Simulation summary

| Compound | Symmetry | System | experiment | Functional | Remark | Result |
|---|---|---|---|---|---|---|
| tetragonal AuIn2Ti | P4/mmm | uniaxially strained by -1.2% along [001] | - | r²SCAN | - | D(E) averaged from about 0.2 eV below to about 0.2 eV above EF 0.524 states/eV per atom; Fermi velocity averaged over the Fermi surface 4.517 10⁵ m/s; strain energy 0.818 meV atom⁻¹; uniaxial stress (+ tensile, − compressive) -1.229 GPa |
| orthorhombic Bi2Sr2Zn | Cmc2_1 | - | - | r²SCAN+D3(BJ)-ATM+SOC | - | enthalpy of formation -0.8 eV/atom |
| tetragonal GeSi3Sn2 | I-4m2 | - | - | GGA-PBEsol | doubtful: the gap is so narrow that the bands may be inverted | direction-averaged hole mass mh (harmonic mean) 0.082 m_e |
| tetragonal Au2LaSi2 | I4/mmm | - | - | GGA-PBEsol | - | ρ0λ along c 21.37 10⁻¹⁶ Ω m² |
| monoclinic Ag5Ba2LaSSe5 | Cm | +1% equibiaxial strain in (010) | - | r²SCAN | - | calculated energy gap 1.5 eV |
| Sc4CB | P2/m | - | - | HSE | - | volume 19 Å³ per atom |
| MnPt5 | Cmmm | -1% biaxial strain in the (010) plane | - | GGA-PBEsol | - | lowest zone-centre optic mode frequency (negative when imaginary) 97.27 1/cm |
| rhombohedral GeMg2Se6Ti | R3 | - | - | DFT-LDA | - | calculated energy gap 0.0 eV |
| monoclinic Cd2Ge2P3Sb | C2 | - | - | HISS+SOC | - | volume 24 Å³ per atom |
| hexagonal Cu2Ga2YZr | P-6m2 | - | - | HSE | - | enthalpy of formation -0.5 eV/atom |
| ZrTa2Rh9 | P-3m1 | -2% uniaxial strain along [11-20] | - | HSE03 | - | calculated energy gap 0.0 eV |
| ScMnFe2Co2 | Imm2 | - | - | r²SCAN+rVV10 | - | volume 13 Å³ per atom |
| CH4 | C2/c | at 6 GPa | - | rVV10 | - | volume 6 Å³ per atom |
| trigonal SiSe2 (silicon diselenide) | P3_221 | - | SiSe2 (phase not stated): density = 3.665 g/cm³ | r²SCAN | - | density 4.002 g/cc; average nearest-neighbour interatomic distance 2.297 Å; lattice parameter along the a axis 6.071 Å; c-axis lattice parameter 7.254 Å; ⟨dNN⟩ (Se site, 2-fold coordination) 2.299 Å |
| rhombohedral Ge3S2SeTe3 | R3 | cell parameters taken from Hf3S2SeTe3 | - | HSE | - | calculated energy gap 0.0 eV |
| Mn2FeGa | F-43m | -3% biaxial strain in the (001) plane, other dimensions held | unstrained Mn2FeGa (tetragonal Heusler (D0_22-type), I4/mmm): saturation moment per atom = 0.1775 μB (5 K, magnetometry) | GGA-PBEsol | doubtful | net spin moment 0.3 μB per atom |